Compound & Symmetry & Method & Remark & Volume [Å³ per atom] & expt. \\
\hline
ZrTi3C2S2 & P3m1 & PBEsol & - & 12.8 & - \\
MgAlGaTe4 & C2 & r²SCAN & - & 32.8 & - \\
orthorhombic SrMg2Au & Cmcm & MACE-MPA-0 (machine-learned potential) & - & 26.7 & - \\
Zr2CoPtCu2Al2 & P-4m2 & SevenNet-0 (machine-learned potential) & - & 15.3 & - \\
tetragonal calcium titanate & I4/mcm & HSE06 & - & 11.1 & volume = 11.76 Å³/atom (298 K, diffraction) \\
orthorhombic Mg3Ga2Al & Ibam & PBEsol & - & 19.6 & - \\
orthorhombic Pd2P & Cmc2_1 & MACE-MPA-0 (machine-learned potential) & doubtful: it relaxed to a cell whose proportions differ from the given one's by over 8% & 15.0 & - \\
orthorhombic InGa2P2As & Imm2 & SOGGA & - & 22.4 & - \\
monoclinic ordered NaAl0.5Ga0.5PH & Cm & PBEsol & - & 17.1 & - \\
Si4Ge3Sn & Cm & r²SCAN & - & 22.7 & - \\
monoclinic In2Ga3AlP4Sb2 & Cm & SOGGA & - & 24.3 & - \\
AgIn5 & Cmmm & r²SCAN & - & 24.3 & - \\
orthorhombic RbSb & P2_12_12_1 & r²SCAN & - & 43.4 & volume = 42.17 Å³/atom (diffraction) \\
Pt4Au5 & I4/mmm & PBEsol & - & 16.1 & - \\
monoclinic ordered Sr0.75Ca0.25O3 & C2 & PBEsol & - & 13.6 & - \\
monoclinic Sn3S5Se & Cm & r2SCAN+D3(BJ) & - & 23.6 & - \\
triclinic ordered RbAlSe1.5S0.5 & P1 & HSE06 & - & 32.0 & - \\
monoclinic Y6AsP4Bi & C2/m & PBEsol & - & 23.6 & - \\
hexagonal Pt3In & P6_3/mmc & PBEsol & - & 16.0 & Pt3In (Pm-3m): volume = 15.86 Å³/atom (diffraction) \\
orthorhombic Zn2CdS2Se & Cmc2_1 & r²SCAN & - & 22.3 & - \\
triclinic Cs2H2SSe & P-1 & PBEsol & - & 30.9 & - \\
monoclinic FeSb2F8 & C2/m & HSE06 & - & 15.8 & - \\
monoclinic Sr2Cu2Zn & C2/m & MACE-MPA-0 (machine-learned potential) & - & 25.5 & - \\
Os5Ru4As6 & R3 & PBEsol & - & 15.1 & - \\
SnS2 & I-42d & r²SCAN & - & 28.8 & - \\
orthorhombic ordered RbO2I0.25Cl0.75 & Imm2 & r²SCAN & - & 20.5 & - \\
V6CuAg3 & Amm2 & PET-OMat-S (machine-learned potential) & - & 14.7 & - \\
monoclinic Ba8AuIn2 & C2/m & r²SCAN & - & 44.9 & - \\
TiRh4Zn2Ga & P4/mmm & PET-MAD-S 1.6 (machine-learned potential) & - & 13.7 & - \\
cubic Sc4IrRh3Pt4Zn4 & P-43m & PET-OMat-S (machine-learned potential) & - & 15.6 & - \\
tetragonal Y2Rh2Au & P4/mbm & r²SCAN & - & 20.1 & - \\
Li3Lu3SeS5 & Cm & r2SCAN+rVV10 & - & 19.5 & - \\